Calculated properties

C6H16ClN (space group #159), pressure: 1.5 GPa
functional: r²SCAN+D3(BJ)
length of lattice vector a: 7.942 Å
c lattice constant: 6.689 Å
crystal density: 1.251 g/cm³
average nearest-neighbor distance: 1.123 Å
shortest Cl–neighbor distance in the first coordination shell: 1.976 Å
longest Cl–X distance (X = first-shell neighbor): 1.976 Å
lab value: C6H16ClN (P31c) at ambient pressure: a = 8.254, c = 6.996 Å (120 K, diffraction)

Fe7Co2 intermetallic (space group #164)
functional: PBEsol
length of lattice vector a: 3.963 Å
c lattice constant: 7.276 Å
crystal density: 8.537 g/cm³
average nearest-neighbor distance: 2.416 Å
shortest Co–neighbor distance in the first coordination shell: 2.413 Å
longest Co–X distance (X = first-shell neighbor): 2.427 Å